{"formula": "ordered PtS0.5Te0.5Se", "sg": "P3m1", "xc": "r2SCAN+rVV10", "calculated energy band gap [eV]": 0.00}
{"formula": "B27 FeB", "xc": "PBE", "D(E) averaged from about 0.2 eV below to about 0.2 eV above EF [states/eV per atom]": 0.797, "spin polarization near EF [%]": -69.97, "highest spin magnetic moment among all atomic sites [μB]": 1.258, "experimental value": "ordered moment = 1.1 μB (for Fe, 4 K, magnetisation)"}
{"formula": "(1 0 0)-oriented Al6Cu surface", "sg": "C2/m", "case": "8.9 Å film", "xc": "EAM (force field)", "γ_surf [J/m²]": 1.12}
{"formula": "(1 0 0)-oriented D023 Al3Hf surface", "case": "5.9 Å film", "xc": "LDA", "D(E) averaged from about 0.2 eV below to about 0.2 eV above EF [states/eV per atom]": 0.642}
{"formula": "W3MoSi8", "sg": "Cmmm", "xc": "PBE", "E_f [eV per atom]": -0.37}
{"formula": "RbNaTiO3", "sg": "C2/c", "xc": "PBEsol", "average distance between Na and its 5 nearest neighbours [Å]": 2.331}
{"formula": "RuBiO3", "sg": "R3c", "case": "Sn_Bi center, 1 in 6", "xc": "PBEsol", "substitution energy E_sub [eV]": -0.39}
{"formula": "ordered Al0.75In0.25", "sg": "R-3m", "case": "under -1.5% of biaxial strain in the (111) plane", "xc": "AM05", "D(E) averaged from about 0.4 eV below to about 0.4 eV above EF [states/eV per atom]": 0.439}
{"formula": "Cu2Ti4O", "sg": "F-43m", "case": "Zn_Cu center (6-fold site), 1 in 8", "xc": "PW91", "D(E) averaged from about 0.4 eV below to about 0.4 eV above EF [states/eV per atom]": 1.010}
{"formula": "(11-20)-oriented Al3PAs2 surface", "sg": "P3m1", "case": "4.0 Å film", "xc": "HSE06", "calculated energy band gap [eV]": 2.79}
{"formula": "(1 0 0)-oriented AlPO4 surface", "sg": "I-4", "case": "5.1 Å film", "xc": "PET-OMAD-S (machine-learned potential)", "γ_surf [J/m²]": 0.63}
{"formula": "(1 0 0)-oriented θ-Al2O3 surface", "case": "17.4 Å film", "xc": "PBE", "CBM depth below vacuum [eV]": 2.60, "experimental value": "Al2O3 (amorphous): electron affinity = 3 eV"}